At the PET-OMat-S (machine-learned potential) level, AgAu4Al (P-6m2) shows a volume of 18 Å3/atom.
At the MACE-MPA-0 (machine-learned potential) level, tetragonal europium palladium silver arsenide (EuPdAgAs2) (P4/nmm) shows a volume of 21 Å3/atom.
At the PET-OMAD-S (machine-learned potential) level, tetragonal NaPdPSe4 (I4/mcm) (-0.5% biaxial strain in the (100) plane) shows a volume of 26 Å3/atom.
According to CHGNet 0.3.0 (machine-learned potential), hexagonal ordered Ta0.5Nb0.5C (P-6) (-2.4% biaxial strain in the (0001) plane) has a volume of 12 Å3/atom.
At the DFT-PBEsol level, trigonal Hf3AuZn2 intermetallic (P-3m1) (+2% uniaxial strain along [0001]) shows a volume of 18 Å3/atom.
At the DFT-PBEsol level, tetragonal ordered HgS0.5Se0.5 (P-4m2) shows a volume of 27 Å3/atom.
According to DFT-PBE, rhombohedral ordered In0.5Al0.25Ga0.25Sb (R3m) has a volume of 33 Å3/atom.
According to PET-MAD-S 1.6 (machine-learned potential), trigonal Ga2AlPAs2 (P3m1) has a volume of 22 Å3/atom.
According to MACE-MPA-0+D3(BJ) (machine-learned potential), monoclinic ordered Mg0.5Zn0.5Cl2 (C2/m) (-0.8% biaxial strain in the (100) plane) has a volume of 21 Å3/atom.
At the PBE+D3(BJ) level, trigonal ordered MoS0.5Se1.5 (P3m1) shows a volume of 19 Å3/atom.
According to DFT (LDA), hexagonal tungsten bismuth iodide (WBiI) (P-6m2) has a volume of 24 Å3/atom.
At the PET-OMat-S+D3(BJ) (machine-learned potential) level, spinel Zr3N4 shows a volume of 13 Å3/atom. Experiment gives Zr3N4 (I-43d) a volume of 10.94 Å³/atom (diffraction).
According to MACE-MPA-0 (machine-learned potential), monoclinic barium cadmium oxide (Ba2CdO3) (C2/c) has a volume of 20 Å3/atom.
According to PBE+D3(BJ), monoclinic ordered ZrW0.5Mo0.5S4 (Pm) (+1% biaxial strain in the (001) plane) has a volume of 19 Å3/atom.
According to DFT (LDA), triclinic ordered ZrBr2.5Cl1.5 (P1) (-2.4% biaxial strain in the (010) plane) has a volume of 27 Å3/atom.
According to PET-OMat-S (machine-learned potential), rhombohedral Au4AgPdSn2 intermetallic (R3m) has a volume of 19 Å3/atom.
At the DFT (LDA) level, KAg2AsO4 (I-42m) shows a volume of 14 Å3/atom. In experiments on it, the volume is 15.42 Å³/atom (293 K, diffraction).
At the DFT (LDA) level, hexagonal mercury bromide (HgBr) (P63mc) shows a volume of 29 Å3/atom. As measured, HgBr (I4/mmm) has a volume of 30.00 Å³/atom (diffraction).
At the CHGNet 0.3.0 (machine-learned potential) level, monoclinic ordered AlP0.75Sb0.25 (Cm) shows a volume of 22 Å3/atom.
At the DFT-PBE level, rhombohedral Nb2CSi (R-3m) shows a volume of 14 Å3/atom.
At the DFT-PBEsol level, alpha-quartz SiO2 (P3121) shows a volume of 13 Å3/atom. Measurements on SiO2 (P3121) find a volume of 12.56 Å³/atom (diffraction).
According to optB88-vdW, VWGe2Si2 (P4/mmm) has a volume of 15 Å3/atom.
According to DFT (r2SCAN), cubic ruthenium silicide (RuSi2) (Fm-3m) has a volume of 15 Å3/atom.
At the MACE-MPA-0 (machine-learned potential) level, tetragonal yttrium niobium silicide (YNbSi4) (I4/mmm) shows a volume of 19 Å3/atom.